Calculated properties

Crystal, Space group, System, Method, Remark, Result, experimental value
YGe2, P6/mmm, -, LDA, -, "crystal density 6.363 g/cm^3; mean distance to the closest neighbouring atom 2.700 Å; lattice parameter along the a axis 4.305 Å; length of lattice vector c 3.808 Å; ⟨dNN⟩ (Y site, 12-fold coordination) 3.131 Å", "a = 3.935, c = 4.139 Å (AlB2 type)"
ordered HgSe0.5Te0.5, R3m, uniaxial strain ε = +1% along [0001], Stillinger-Weber (force field), -, energy relative to the unstrained structure 0.499 meV atom⁻¹; uniaxial stress σ (positive in tension) 0.519 GPa, -
half-Heusler FeTaSb, F-43m, -, PBE0, -, theoretical energy band gap 2.35 eV, band gap = 0.53 eV (room-temperature FTIR reflectance)
VZrN2, P-6m2, -, PBE, -, theoretical energy band gap 0.00 eV, -
KNaCoF4, Fmm2, -, PBE+U, -, max. atomic spin moment ms 2.740 Bohr magnetons, -
ordered Mg0.75Zn0.25Se, P3m1, -, WC, -, heat of formation -1.09 eV/atom, -
Pb3Si3WO12, R3, -, PBEsol, -, me* 3.48 m₀, -
ordered CdS0.5Te0.5, P3m1, uniaxial strain ε = +0.5% along [11-20], PBE+D3, doubtful: the gap is so narrow that the bands may be crossed or inverted, theoretical smallest valence-to-conduction band gap at the same k-point 0.026 eV, -
Ni3CoSi2, P21/m, (001)-plane biaxial strain: +3.6%, PET-OMat-S (machine-learned potential), -, average volume per atom 11.3 Å³ per atom, -
L10 PdCo, -, ferromagnetic order, r2SCAN, -, DOS within ~0.4 eV of EF 0.882 states/eV per atom; spin polarisation of the electronic states near the Fermi level -68.52 %; max. atomic spin moment ms 2.135 Bohr magnetons, "PdCo (alloy, Fm-3m): ordered moment = 2 μB (for Co, neutron diffuse scattering)"
YH3 (yttrium trihydride), Fm-3m, (001)-plane biaxial strain: +2.4%, r2SCAN, -, "DOS within ~0.2 eV of EF 0.049 states/eV per atom; energy relative to the unstrained structure 1.152 meV atom⁻¹; average in-plane normal stress (+ tensile, − compressive) 1.340 GPa", -
CuAgMg, Imma, uniaxial strain ε = -1% along [010], PW91, -, DOS within ~0.2 eV of EF 0.385 states/eV per atom, -
ZrSi2O6, C222, 4 GPa, r2SCAN, -, average volume per atom 16.4 Å³ per atom, -
CsICl2, R-3m, -, LDA, -, heat of formation -1.45 eV/atom, "formation enthalpy = -511 kJ/mol (powder, reaction calorimetry with aqueous silver nitrate)"
In2CdGeO6, R3, -, SevenNet-l3i5 (machine-learned potential), -, lowest ω_opt(Γ) (< 0 if imaginary) 89.69 cm^-1, -
ScAsGa4Al2N8, I-4m2, -, PBEsol, doubtful: it includes the strain energy of another functional's geometry, heat of formation -0.81 eV/atom, -
NiCo2RuSi8, P4/mmm, 4 GPa, SevenNet-l3i5 (machine-learned potential), -, average volume per atom 13.2 Å³ per atom, -
ordered Mg0.5Cd0.5SnO3, R3, (10-10)-plane biaxial strain: +0.75%, PBEsol, -, me* 0.22 m₀, -
ThCr2Si2-type Pd2SrSb2, I4/mmm, "(001) in-plane biaxial strain of +1.5%, no out-of-plane cell relaxation", PBEsol, -, mean distance to the closest neighbouring atom 2.847 Å; minimum first-shell coordination distance d_min of Sr 3.590 Å; maximum distance from Sr to its first-shell neighbors 3.986 Å, -
tetragonal thallium indium ditelluride, -, "+3% shear, axes [100] and [001]", PBEsol, -, me* 0.17 m₀, -
Sr2BN2Br, R-3m, (0001)-plane biaxial strain: -2%, PBEsol, -, lattice parameter along the a axis 4.004 Å; length of lattice vector c 26.89 Å; crystal density 3.924 g/cm^3; mean distance to the closest neighbouring atom 2.036 Å; minimum first-shell coordination distance d_min of Br 3.241 Å; maximum distance from Br to its first-shell neighbors 3.241 Å, unstrained Sr2BN2Br (trigonal): density = 3.77 g/cm³ (X-ray density); unstrained Sr2BN2Br (R-3m): a = 4.117 Å (powder X-ray diffraction)
ordered In0.4Al0.6As, C2, -, PBE, -, hole effective mass mh* harmonically averaged over directions 0.164 m₀, -
TiSiO4 (titanium orthosilicate), Pmma, -, PBE, -, crystal density 1.864 g/cm^3; mean distance to the closest neighbouring atom 1.687 Å, -
lanthanum hafnate pyrochlore, -, -, PBE, -, average volume per atom 14.3 Å³ per atom, -